DFT results

DFT (r2SCAN) predicts that tetragonal rhenium aluminum germanide ReAlGe [No. 129] has an enthalpy of formation of -0.23 eV/atom.

r²SCAN+rVV10 predicts that tetragonal praseodymium copper antimonide PrCuSb2 [No. 129] has an enthalpy of formation of -0.79 eV/atom.

r²SCAN+U predicts that SrLaFeO4 [P4/nmm] has an enthalpy of formation of -2.93 eV/atom.

r²SCAN+rVV10 gives hexagonal Ga(IO3)3 [No. 173] an enthalpy of formation of -0.65 eV/atom.

r²SCANh gives monoclinic ordered Hf0.75Ti0.25O2 [No. 3] an enthalpy of formation of -3.68 eV/atom.

r²SCAN+U+rVV10 gives cubic cesium thallium chromium chloride Cs2TlCrCl6 [No. 225] an enthalpy of formation of -1.78 eV/atom.

r²SCAN+rVV10 predicts that monoclinic LiGa2BrCl6 [No. 9] has an enthalpy of formation of -1.48 eV/atom.

DFT (r2SCAN) predicts that NaZnAl3As4 [P-43m] has an enthalpy of formation of -0.45 eV/atom.

DFT (r2SCAN) gives tetragonal Mn2Zn intermetallic [No. 139] an enthalpy of formation of -0.09 eV/atom.

DFT (r2SCAN) predicts that orthorhombic ScTh2PS4 [No. 26] has an enthalpy of formation of -2.07 eV/atom.

DFT-PBE predicts that hexagonal Cs3BO3 [No. 194] has an enthalpy of formation of -1.82 eV/atom.

DFT (r2SCAN) predicts that NaCrF3 perovskite has an enthalpy of formation of -2.81 eV/atom.

DFT (r2SCAN) predicts that hexagonal vanadium cobalt boride VCoB4 [No. 191] has an enthalpy of formation of -0.38 eV/atom.

r²SCAN+U predicts that GeVO4 [Cc] has an enthalpy of formation of -2.15 eV/atom.

r²SCAN+U predicts that rhombohedral lithium iron fluoride Li3FeF6 [No. 148] has an enthalpy of formation of -2.96 eV/atom.

DFT (r2SCAN) predicts that tetragonal sodium silver carbide NaAgC2 [No. 123] has an enthalpy of formation of 0.37 eV/atom.

r²SCAN+rVV10 gives Tl4InTe3 [I4/mcm] an enthalpy of formation of -0.35 eV/atom.

hybrid DFT (HSE06) predicts that hexagonal strontium gold antimonide SrAuSb [No. 194] has an enthalpy of formation of -0.98 eV/atom.

DFT-PBE predicts that monoclinic NaB2F7 [No. 4] has an enthalpy of formation of -2.90 eV/atom.

r²SCAN+rVV10 predicts that monoclinic sodium copper fluoride NaCuF4 [No. 4] has an enthalpy of formation of -2.19 eV/atom.

DFT-PBE predicts that cubic Ti6CoRh intermetallic [No. 200] has an enthalpy of formation of -0.28 eV/atom.

DFT (r2SCAN) predicts that tetragonal lanthanum rhenium nitride La5Re2N9 [No. 139] has an enthalpy of formation of -1.18 eV/atom.

DFT (r2SCAN) predicts that trigonal lithium magnesium germanide Li2Mg5Ge3 [No. 156] has an enthalpy of formation of -0.36 eV/atom.

r²SCAN+rVV10 gives trigonal sodium technetium iodide Na2TcI6 [No. 162] an enthalpy of formation of -0.69 eV/atom.

DFT (r2SCAN) gives orthorhombic niobium aluminum boride NbAlB [No. 63] an enthalpy of formation of -0.58 eV/atom.

DFT (r2SCAN) gives tetragonal MnFeCoNi intermetallic [No. 99] an enthalpy of formation of -0.20 eV/atom.

DFT (r2SCAN) gives EuRu2As2 [I4/mmm] an enthalpy of formation of -0.79 eV/atom.

r²SCAN+U gives cubic lanthanum iron oxide LaFeO3 [No. 204] an enthalpy of formation of -2.81 eV/atom. In the lab, LaFeO3 (Pnma) shows a formation enthalpy of -1351 kJ/mol (compiled experimental thermochemistry).

r²SCAN+rVV10 gives cubic K3AlF6 an enthalpy of formation of -3.46 eV/atom. As measured, K3AlF6 (tetragonal, I41/a) has a formation enthalpy of -3326.3 kJ/mol (298 K).

DFT-PBEsol predicts that trigonal CoOsIr2 intermetallic [No. 164] has an enthalpy of formation of 0.06 eV/atom.

DFT (r2SCAN) gives tetragonal barium tin fluoride BaSnF4 [No. 123] an enthalpy of formation of -3.21 eV/atom.

DFT (r2SCAN) gives tetragonal barium antimonide Ba3Sb [No. 139] an enthalpy of formation of -0.80 eV/atom.